| formula | space group | case | functional | remark | result | experiment |
|---|---|---|---|---|---|---|
| monoclinic BaYLiSe3 | P2_1/m | - | PBEsol | - | formation energy per atom -1.83 eV atom⁻¹ | - |
| trigonal HfW4Si3C8 | P3m1 | - | PBEsol | - | DOS near E_F (about ±0.4 eV) 0.431 states/eV per atom | - |
| orthorhombic ordered GeSe0.25Te0.75 | Pmc2_1 | under biaxial strain of +1.5% in the (001) plane | HSE06 | - | calculated band gap 0.81 eV | - |
| Na4K2I5Cl | C2/m | +1.2% shear strain between [010] and [001] | WC | - | m_e* 0.32 mₑ | - |
| orthorhombic HfRhPb | Pnma | - | r2SCAN | - | formation energy per atom -0.37 eV atom⁻¹ | - |
| tetragonal manganese distannide | I4/mmm | - | WC | not the ground state | net magnetization 1.11 Bohr magnetons per atom | - |
| Al4SiC4 | P63mc | at 4.5 GPa | r2SCAN-L | - | average volume per atom 10.9 A^3/atom | Al4SiC4 (P63mc) at ambient pressure: volume = 11.20 Å³/atom (298 K, diffraction) |
| HfTiO4 | P-421m | +1% biaxial strain in the (001) plane, other dimensions held | LDA | - | calculated band gap 2.25 eV | HfTiO4 (orthorhombic, Pbcn): optical gap = 3.42 eV (film, annealed, indirect allowed transition, XPS Hf:Ti 0.38:0.62, optical absorption) |